Calculated properties

At the HSE06 level, the (100) surface of YbFe2Ge2 [I4/mmm] (7.7 Å film) (remark: doubtful: the result may owe much to the strain of another method's geometry) shows a net magnetic moment μ of 0.91 μB/atom. At the PBEsol level, RbLiGeF6 [P312] shows a volume of 15.6 Å³/atom. At the AM05 level, NiSi [Pmmn] shows a volume of 11.2 Å³/atom. Measurements on NiSi (Pnma) find a volume of 12.10 Å³/atom (diffraction). According to r2SCAN, LaY2Fe9 [R-3m] has a net magnetic moment μ of 1.62 μB/atom. According to DD-RSH-CAM, a Ge-for-S substitution (Ge_S) (site 4 of 5) in ZnS [Cm] (1/20 substitution) (remark: doubtful) has a calculated widest DOS gap near the Fermi level E_F of 1.217 eV, a cell spin magnetic moment of 0.500 μB and a largest single-site spin moment (m_max) of 0.162 μB. Experimentally, undoped ZnS (β, F-43m) has a band gap of 3.6 eV (0 K). According to r2SCAN, a neutral vacancy on the W sublattice (V_W) (next to 8 W) in TaW5Mo2 [I4/mmm] (32-atom supercell, referenced to the pure elements) has a defect formation enthalpy ΔH_f of 4.45 eV. At the SevenNet-0 (machine-learned potential) level, a (101) slab of YSc2Pd3 [P4/mmm] (9.4-Å-thick slab) shows a surface energy of 1.13 J m⁻². At the LAK level, a Co-for-Cu substitution (Co_Cu) in CuAl6 [I4/mmm] (1/5 substitution) (remark: doubtful: it includes the strain energy of another functional's geometry) shows a substitution energy of -0.37 eV. According to PBEsol, a Rh-for-Si substitution (Rh_Si) in thortveitite-type Lu2Si2O7 (1/6 substitution) has a substitution energy of 9.18 eV. According to r2SCAN+SOC, a (100) slab of SrAg2Al2 [I4/mmm] (8.7-Å-thick slab) (remark: doubtful) has a mean density of states in a window of roughly ±0.2 eV centred on E_F of 0.600 states/eV per atom. According to r2SCAN+rVV10, a (010) slab of TiCoAs [Pnma] (7.3-Å-thick slab) has a mean density of states in a window of roughly ±0.2 eV centred on E_F of 0.837 states/eV per atom. According to r2SCAN, Sn substituting for Ti (site 1 of 4) in Ti8CN4 [P-4m2] (1 in 16) has a substitution energy of 5.35 eV.